compound  space group  system  experiment  theory  computed band gap [eV]
tetragonal CoNi5  P4/mmm, #123  uniaxially strained by +1.6% along [110]  -  LDA  0.00
trigonal Cd4Be2STe5  P3m1, #156  -  -  r²SCAN-L  0.87
tetragonal Mg2ZnN2  I4/mmm, #139  at p = 16 GPa  -  LC-ωPBE  5.94
rhombohedral InAlSb2  R3m, #160  -1.5% isotropic strain within the (0001) plane  -  B3PW91  1.41
Cu2CdSnSSe3  Cm  +3% uniaxial strain along [010]  -  HSE06  0.75
tetragonal LaPdBi2  P4/nmm, #129  -  -  vdW-DF-cx  0.00
orthorhombic Sr3AsBi  Pmmn, #59  -  -  GW (G0W0 from r²SCAN)  1.39
MgCdO2  I-42d  -  -  MVS  1.94
rhombohedral Sc2CS  R3m, #160  +2% isotropic strain within the (0001) plane  -  HSE06  0.80
monoclinic ZrTe2  C2/m, #12  -  -  LDA  0.00
ilmenite-type LiNbO3  -  (11-20) biaxial strain, ε_∥ = +2%, ε_⊥ = 0  unstrained LiNbO3 (R3c): optical gap 3.68 eV (direct, stoichiometric composition)  M06-SX  6.19
ScIn4N5  I-4m2  -  -  r2SCAN  0.52
tetragonal BeCaSnSiP4  I-4, #82  -  -  HSE06  1.80
tetragonal Mg3AuAg2  P4/mmm, #123  -  -  vdW-DF  0.00
cubic FeRhCoSi  F-43m, #216  uniaxially strained by -2% along [001]  -  HSE12s  0.00
rhombohedral Ga2AlBP4  R3m, #160  -  -  HSE06  1.67
trigonal Zn4SSe3  P3m1, #156  (0001) biaxial strain, ε_∥ = -1.5%, ε_⊥ = 0  -  HSE06  2.52
trigonal Ga3Al3TeSe2S3  P31m, #157  -  -  r²SCAN+rVV10  1.61
monoclinic CdV2O6  C2/m, #12  -  -  HSE06  4.07
trigonal KPtO6I  P312, #149  -  -  HSE06  3.89
orthorhombic Co2TaSi2  Fmmm, #69  -  -  PBEsol+DMFT  0.00
monoclinic K4H2ClBr  P2/m, #10  at p = 2 GPa  -  LDA  3.69
cubic TiV2Ir  F-43m, #216  -  -  MS1  0.00
trigonal KCdSbCl6  P312, #149  -  -  HSE06  4.31
triclinic Au2InSn7  P1, #1  -  -  r2SCAN  0.00
BeAg2SiS4  I-42m  -  -  r2SCAN  2.05
tetragonal TaNb5Ru2  I4/mmm, #139  -  -  HISS  0.00
tetragonal BeCdO2  I-42d, #122  at p = 4.5 GPa  -  LDA  1.46
cubic Mg3NSb  Pm-3m, #221  +0.8% isotropic strain within the (001) plane  Mg3NSb (Pm-3m): smallest direct gap 1.3 eV (film, 295 K, optical absorption onset)  HSE06  1.33
Cu2S  P43212  -  Cu2S (P21/c): band gap 1.2 eV (indirect)  HSE06  1.50
trigonal In5GaSe3S3  P3m1, #156  +2.25% isotropic strain within the (0001) plane  -  r²SCAN+D3(BJ)  0.57
Zr3Co  Cmcm  +0.75% shear strain between [010] and [001]  -  HSE06  0.00